| Compound | Space group | System | experiment | Method | Remark | Result |
|---|---|---|---|---|---|---|
| Ru5NiAl6 intermetallic | No. 65 | - | - | r2SCAN meta-GGA | - | volume 13.0 Å³ per atom |
| barium tantalum sulfide BaTa2S6 | No. 12 | - | - | mTASK | - | hole mass (harmonic mean over directions) 0.708 m_e |
| GaSnBi intermetallic | No. 107 | (100) biaxial strain, ε = +0.5% | - | SCAN | - | calculated band gap 0.00 eV |
| Al3 In3 N3 P2 Sb1 | No. 25 | (100) biaxial strain, ε = -0.5% | - | r2SCAN meta-GGA | - | lattice constant a 3.940 Å; lattice constant b 10.33 Å; lattice constant c 5.373 Å; density 4.944 g/cm³; mean distance to the nearest neighbour 2.144 Å; shortest distance from Sb to its first shell of neighbours 2.566 Å |
| SrCd5Bi4 intermetallic | No. 164 | - | - | HSE06 hybrid DFT | doubtful: it includes the strain energy of another functional's geometry | formation energy -0.21 eV per atom |
| Ca2Au4AgSn3 intermetallic | No. 115 | - | - | r2SCAN meta-GGA | - | density of states within about 0.2 eV of the Fermi level 0.394 states/eV per atom |
| C4H5N3O5 | No. 2 | - | a = 6.302, b = 6.923, c = 8.233 Å (single crystal, 170 K, single-crystal X-ray diffraction, on the paper's own axes) | r2SCAN+D3(BJ) | - | lattice constant a 6.193 Å; lattice constant b 6.834 Å; lattice constant c 8.122 Å; density 1.828 g/cm³; mean distance to the nearest neighbour 1.137 Å; shortest distance from H to its first shell of neighbours 0.972 Å |
| Hg2Zn4SSe5 | Cm | - | - | HSE06 hybrid DFT | - | mean distance from the Hg site to its 4 nearest neighbours 2.619 Å |